* rubidium silanide (RbSiH3) in #11, (001) facet, 13.2 Å film: HSE06 ionisation energy 4.74 eV
* MgCu2SiS3Se in #8, chlorine-on-sulfur substitution (site 1 of 2), 1 in 15: r2SCAN+D4 total magnetization of the cell 1 Bohr magnetons, highest spin magnetic moment among all atomic sites 0.267 Bohr magnetons
* ScS in P63/mmc, In substituting for Sc, 1 in 16: r2SCAN+rVV10 electronic DOS in a window of about ±0.4 eV centered on the Fermi energy 0.411 states/eV per atom
* AgNCO in #11, antimony-on-oxygen substitution, 1 in 8: r2SCAN+rVV10 (remark: doubtful: differences from other cells or methods may come from unequal k-meshes, smearings or other settings) highest spin magnetic moment among all atomic sites 0.256 Bohr magnetons
* IrCuIn4 in Fmmm, neutral In vacancy, 24-atom cell, from the pure elements: HSE06 (remark: doubtful: it includes the strain energy of another functional's geometry) defect formation enthalpy ΔHf 0.95 eV
* Ag4Al3 in #8: HISS computed band-gap energy 0.00 eV
* cubic cesium silver iron chloride, neutral chlorine vacancy defect, 40-atom cell, from the pure elements: r2SCAN+rVV10 (remark: not the ground state; doubtful: the run may have ended in a false, metastable or unconverged electronic or spin state) defect formation enthalpy ΔHf 2.09 eV
* Mg2Pt3Si in R-3m, neutral Pt-on-Mg antisite, 24-atom cell, from the pure elements: rSCAN (remark: doubtful: it includes the strain energy of another functional's geometry) defect formation enthalpy ΔHf 1.37 eV
* YNbAsO in P4/nmm, (100) surface, 9.8 Å film: HSE06 work function Φ 3.74 eV
* MgGa3 in Pm-3m, (111) surface, 7.2 Å film: r²SCAN mean NN distance 2.922 Å, slab thickness between the outermost nuclei 4.940 Å, minimum atomic pair distance r_min 2.919 Å
* L10 FeNi in P4/mmm, (110) surface, 3.5 Å film: SevenNet-0 (machine-learned potential) surface energy γ 1.82 J m⁻²
* lead(II) iodide (PbI2), silver-on-lead substitution in a sheet, 1 in 12: HISS total magnetization of the cell 1 Bohr magnetons, highest spin magnetic moment among all atomic sites 0.190 Bohr magnetons
* SrCaZn2Si2 in P-3m1, neutral Si vacancy, 24-atom cell, from the pure elements: PBEsol defect formation enthalpy ΔHf 1.99 eV
* BaHfSe3 in #63, (001) facet, 5.2 Å film: BEEF-vdW electron affinity χ 3.60 eV
* Ta4V3 in #191, neutral tantalum vacancy defect (15-fold site), 28-atom cell, V-rich: r²SCAN defect formation enthalpy ΔHf 4.67 eV
* Mg2HfSnO6 in R3, Zr substituting for Hf, 1 in 4: r2SCAN-L (remark: doubtful: it includes the strain energy of another functional's geometry) substitution energy E_sub 0.49 eV
* keatite (silica) in #96: HSE06 cell length a 7.496 Å, cell length c 9.105 Å [measured: a = 7.464, c = 8.62 Å]
* Zr2NiGeSi in #12: PBEsol formation energy per atom -0.96 eV/atom
* AuSn2Bi in #166: rMS-RPBEl electronic DOS in a window of about ±0.2 eV centered on the Fermi energy 0.509 states/eV per atom, Fermi velocity averaged over the Fermi surface 9.359 10⁵ m/s
* PdAgZn2 in #225, (110) facet, 4.3 Å film: HISS (remark: doubtful: it includes the strain energy of another functional's geometry) surface energy γ 1.00 J m⁻²
* Y5Ag2In in #140, neutral yttrium vacancy defect (14-fold site), 32-atom cell, from the pure elements: MACE-MPA-0 (machine-learned potential) defect formation enthalpy ΔHf 1.26 eV
* Ba3Si2GeO9 in #166: LDA computed band-gap energy 3.47 eV
* Mg3Al2Se6 in #146, neutral aluminum self-interstitial, 33-atom cell, from the pure elements: WC (remark: doubtful: it includes the strain energy of another functional's geometry) defect formation enthalpy ΔHf 1.71 eV
* HfSTe in #11, bromine-on-sulfur substitution, 1 in 8: LDA (remark: doubtful: it includes the strain energy of another functional's geometry) substitution energy E_sub 0.20 eV